Calculated properties

RhCu5Al6 (space group Pmmm); MACE-MPA-0 (machine-learned potential); volume: 13.2 Å³ per atom
Ge2PBr, sheet, -2% biaxial strain in its plane; PBEsol; calculated band gap: 0.91 eV
rock-salt RbF (space group Fm-3m); RPBE (remark: without LO-TO splitting); highest zone-center phonon frequency: 107 cm⁻¹ [lab value: highest zone-centre phonon 156 cm⁻¹ (far-infrared reflection)]
zinc-blende mercury selenide (space group F-43m); PBE0; calculated smallest direct gap: 0.680 eV [lab value: band gap 0.0 eV (zero-gap material)]
rhombohedral antimony (space group R-3m), +0.75% uniaxial strain along [0001]; PET-OMat-S (machine-learned potential); volume: 32.1 Å³ per atom [lab value: unstrained Sb (R-3m): volume 30.14 Å³/atom (diffraction)]
hexagonal GST-147; HSE06@PBE (remark: doubtful: the step to a band edge, which was taken from another method's bands, may not hold here); calculated band gap: 0.26 eV [lab value: GeSb4Te7 (amorphous): optical gap 0.5 eV (film, optical transmission)]
KCaZrTaO6 (space group F-43m); PBEsol; density: 5.593 g/cm³; mean distance to the nearest neighbour: 2.165 Å; lattice constant a: 8.099 Å; mean distance from the Ta site to its 6 nearest neighbours: 1.979 Å
EuRhGe (space group P2_13); PBE+U; lattice constant a: 6.592 Å